* Au5CuSn6 (C2/m): r2SCAN+SOC D(E) averaged from about 0.4 eV below to about 0.4 eV above EF 0.365 states/eV per atom
* Hf2CN (C2/m), neutral C self-interstitial, cell size N_atoms = 32: r2SCAN meta-GGA D(E) averaged from about 0.4 eV below to about 0.4 eV above EF 0.188 states/eV per atom
* CoNi3Si8 (Pmmm), neutral C interstitial, cell size N_atoms = 24: DFT (PBE) D(E) averaged from about 0.4 eV below to about 0.4 eV above EF 0.229 states/eV per atom
* Cu (Fm-3m): DFT (PBEsol) D(E) averaged from about 0.4 eV below to about 0.4 eV above EF 0.328 states/eV per atom, direction-averaged Drude plasma frequency 8.838 eV, product of resistivity and electron mean free path, averaged over directions 6.766 10⁻¹⁶ Ω m² [measured: plasma energy = 8.8 eV (Drude fit to optical data)]
* HfRh3 (Pm-3m): DFT (PBEsol) D(E) averaged from about 0.4 eV below to about 0.4 eV above EF 0.918 states/eV per atom
* orthorhombic OsB2, C at the B position, 6.25% C substitution: DFT (PBEsol) D(E) averaged from about 0.4 eV below to about 0.4 eV above EF 0.255 states/eV per atom
* NbW3S8 (Cm): PBE+D3(BJ) (remark: doubtful) D(E) averaged from about 0.4 eV below to about 0.4 eV above EF 0.236 states/eV per atom
* TiSe (Pnma): DFT (PBE) D(E) averaged from about 0.4 eV below to about 0.4 eV above EF 0.615 states/eV per atom
* TaSnSe4, sheet: r2SCAN meta-GGA D(E) averaged from about 0.4 eV below to about 0.4 eV above EF 0.325 states/eV per atom
* Ti2NbN3 (Immm), neutral Nb vacancy, cell size N_atoms = 30: DFT-LDA D(E) averaged from about 0.4 eV below to about 0.4 eV above EF 0.405 states/eV per atom
* Heusler MnNi2Al: DFT (PBEsol) D(E) averaged from about 0.4 eV below to about 0.4 eV above EF 0.674 states/eV per atom, spin polarization near the Fermi level -31.86 %, largest local spin magnetic moment μ_spin 3.190 μ_B
* τ-Co23B6, neutral B vacancy, cell size N_atoms = 29: DFT (PBEsol) D(E) averaged from about 0.4 eV below to about 0.4 eV above EF 1.132 states/eV per atom, spin polarization near the Fermi level -56.33 %, net magnetic moment of the simulation cell (spin only) 29.26 μ_B, largest local spin magnetic moment μ_spin 1.872 μ_B
* PtNi3Si4 (R3), Ge at the Si position (next to 6 Ni, 1 Pt and 6 Si), 25% Ge substitution: RPBE D(E) averaged from about 0.4 eV below to about 0.4 eV above EF 0.437 states/eV per atom
* GeSi3C3Sn (P3m1), neutral C vacancy (site 1 of 3), cell size N_atoms = 32: GFN1-xTB (tight binding) D(E) averaged from about 0.4 eV below to about 0.4 eV above EF 0.136 states/eV per atom
* Li3FeN2 (C2/c), Ag substituting for Li (next to 2 Fe, 4 Li and 4 N), 1 in 12: DFT (PBE) D(E) averaged from about 0.4 eV below to about 0.4 eV above EF 0.388 states/eV per atom, spin polarization near the Fermi level -31.84 %, net magnetic moment of the simulation cell (spin only) 3.961 μ_B, largest local spin magnetic moment μ_spin 1.211 μ_B
* Zr2Ge2PCl (P4mm): DFT (PBE) D(E) averaged from about 0.4 eV below to about 0.4 eV above EF 0.232 states/eV per atom